Simulation summary

We ran DFT-LDA on HfPtCu4 [F-43m] and found that its volume is 12.7 Å³/atom. When Mg3ZnO4 [P4/mmm] is calculated with LAK, the volume is 9.5 Å³/atom. We ran DFT-LDA on LaGaSe2 [P21/m] and found that its volume is 23.6 Å³/atom. We ran HSE12 on CdZn2SeS2 [Cc] and found that its volume is 22.6 Å³/atom. We ran DFT (PBEsol) on hexagonal Sc3In [P63/mmc] and found that its volume is 22.3 Å³/atom. In the lab, Sc3In (P63/mmc) shows a volume of 23.13 Å³/atom (diffraction). When α-B (under biaxial strain of +2.4% in the (0001) plane) is calculated with MACE-MPA-0+D3(BJ) (machine-learned potential), the volume is 7.3 Å³/atom. In experiments on unstrained B (R-3m), the volume is 7.32 Å³/atom (diffraction). When Ta2W2MoN5 [P3m1] is calculated with HSE06 hybrid DFT, the volume is 10.3 Å³/atom. When Cd3InAlS6 [R3m] is calculated with r2SCAN+D3(BJ), the volume is 23.1 Å³/atom. When Nb3TiC4 [Cmmm] is calculated with vdW-DF3-opt1, the volume is 10.9 Å³/atom. We ran DFT (PBEsol) on Sr6SiO8 [Fm-3m] and found that its volume is 16.1 Å³/atom. We ran BEEF-vdW on Ag4AuSn [C2] (-3.6% uniaxial strain along [001]) and found that its volume is 19.4 Å³/atom. We ran DFT (PBEsol) on CsPbO6I [P312] (at 10 gigapascals) and found that its volume is 16.1 Å³/atom. When TaWN2 [Cmc21] is calculated with r2SCAN meta-GGA, the volume is 10.5 Å³/atom. We ran GFN1-xTB (tight binding) on SnSi7 [P-4m2] and found that its volume is 23.0 Å³/atom. We ran CHGNet 0.3.0 (machine-learned potential) on L12 TiPd3 [Pm-3m] (uniaxial [111] strain of +1.5%) and found that its volume is 15.3 Å³/atom. Measurements on unstrained TiPd3 (Pm-3m) find a volume of 13.94 Å³/atom (diffraction). When Sr2CoAuN [P4/mmm] is calculated with HSE06 hybrid DFT, the volume is 20.6 Å³/atom. We ran DFT-LDA on ThNBr [P4/nmm] (under biaxial strain of -1.5% in the (001) plane) (remark: doubtful: it relaxed to a cell whose proportions differ from the given one's by over 8%) and found that its volume is 19.9 Å³/atom. When MgGeP2O8 [C2/m] (-2% uniaxial strain along [001]) is calculated with DFT (PBEsol), the volume is 10.4 Å³/atom. We ran optB88-vdW on InGa3P2As2 [Amm2] and found that its volume is 24.0 Å³/atom. When stannite Cu2HgGeS4 is calculated with PET-OMat-S (machine-learned potential), the volume is 20.4 Å³/atom. When it is measured, the volume is 19.84 Å³/atom (diffraction). When Zr6C2O [P-31m] is calculated with r2SCAN+SOC, the volume is 16.9 Å³/atom. We ran MACE-MPA-0 (machine-learned potential) on rhombohedral LaFeO3 [R-3c] and found that its volume is 12.5 Å³/atom. In the lab, LaFeO3 (Pnma) shows a volume of 12.11 Å³/atom (diffraction). When SrCu2GeSi [I4mm] is calculated with r2SCAN meta-GGA, the volume is 17.8 Å³/atom. When HfW2C2 [C2/m] is calculated with SG4, the volume is 12.1 Å³/atom. We ran GFN1-xTB (tight binding) on InGa5P6 [P-4m2] and found that its volume is 22.9 Å³/atom. We ran DFT (PBEsol) on HfNb5C3N3 [P3m1] and found that its volume is 10.9 Å³/atom. We ran DFT (PBEsol) on Ba2Bi3 [Immm] (-2% biaxial strain in the (001) plane) and found that its volume is 36.4 Å³/atom. In the lab, unstrained Ba2Bi3 (Immm) shows a volume of 38.43 Å³/atom (293 K, diffraction). We ran r2SCAN meta-GGA on TaVSn2 [I4mm] and found that its volume is 20.8 Å³/atom. When AgCd2BO4 [I-42m] is calculated with HSE06 hybrid DFT, the volume is 12.5 Å³/atom. We ran BEEF-vdW on ZrSn2Te6 [C2/m] (remark: doubtful: it relaxed to a cell whose proportions differ from the given one's by over 8%) and found that its volume is 34.3 Å³/atom. We ran DFT (PBEsol) on Zn5SeTe4 [Imm2] and found that its volume is 26.7 Å³/atom. When zinc-blende InP [F-43m] is calculated with r2SCAN meta-GGA, the volume is 25.8 Å³/atom. In the lab, InP (F-43m) shows a volume of 25.03 Å³/atom (diffraction).